{"compound": "Ge3Si3N8", "space_group": "P-6", "system": "+2% biaxial strain in the (0001) plane", "method": "HSE06@PBE", "calculated band-gap energy [eV]": 3.95}
{"compound": "Sc2GaAl3N6 (scandium gallium aluminum nitride)", "space_group": "Cm", "method": "optB88-vdW", "calculated band-gap energy [eV]": 3.08}
{"compound": "MgCdZnS3 (magnesium cadmium zinc sulfide)", "space_group": "P3m1", "system": "+2.4% equibiaxial strain in (0001)", "method": "HSE06@PBE", "calculated band-gap energy [eV]": 2.51}
{"compound": "dimagnesium silicide", "space_group": "Fm-3m", "measured": "band gap = 0.77 eV (extrapolated to 0 K)", "method": "HSE06@PBE", "calculated band-gap energy [eV]": 0.61}